DFT results

With GGA-PBE, we obtain for a carbon-on-nitrogen substitution (CN) (next to 1 Ge and 2 Si) in ordered Ge0.5Si2.5N4 in I-4 (1-in-16 replacement) a ΔE_sub of 2.70 eV.
In experiments on Fe0.333Co0.333Ni0.333 (alloy, Fm-3m), the saturation moment per atom is 1.702 μB (5 K, SQUID magnetometry). With GGA-PBEsol, we obtain for NiCoFe in C2/m a net spin moment of 1.60 μB per atom.
With GGA-PBE, we obtain for a gallium-on-mercury substitution (GaHg) in potarite (HgPd) in P4/mmm (1-in-16 replacement) a DOS near E_F (about ±0.4 eV) of 0.309 states/eV per atom.
With PBE+D3(BJ), we obtain for a freestanding sheet of ZrHf2S3Se3 in Cm (2-layer) a VBM depth below vacuum of 5.69 eV.
Calculations on Hf2NbC3 in Immm with PET-OMat-S (machine-learned potential) yield a B_0 of 247 GPa.
Measurements on CdTe (F-43m) find a volume of 34.01 Å³/atom (diffraction). Calculations on zinc-blende CdTe in F-43m with GGA-PBE yield a mean atomic volume of 35.9 A^3/atom.
With PBE+D3(BJ), we obtain for ordered WS1.5Te0.5 in R3m a lattice parameter a of 3.238 Å and a unit cell dimension c of 37.58 Å.
With PET-OMat-S (machine-learned potential), we obtain for K4MnZnTe4 in I222 a mean atomic volume of 37.1 A^3/atom.
Experimentally, Ca3NAs (Pnma) has a volume of 21.54 Å³/atom (diffraction). With GGA-PBEsol, we obtain for Ca3NAs in Pm-3m a mean atomic volume of 21.0 A^3/atom.
As measured, PtCs2C2 (P-3m1) has a volume of 28.71 Å³/atom (diffraction). Calculations on PtCs2C2 in P-3m1 with PET-MAD-S 1.6 (machine-learned potential) yield a mean atomic volume of 29.0 A^3/atom.
Calculations on the (110) surface of CoNiCu in I4mm (7.0 Å film) with GGA-PBE yield a net spin moment of 0.79 μB per atom.
Calculations on Zn3Cd2S3Se2 in R3m with GGA-PBEsol yield a lattice parameter a of 3.993 Å, a unit cell dimension c of 49.25 Å, a mass density of 4.945 g/cc, a mean NN distance of 2.377 Å and a minimum nearest-neighbour distance of 2.308 Å.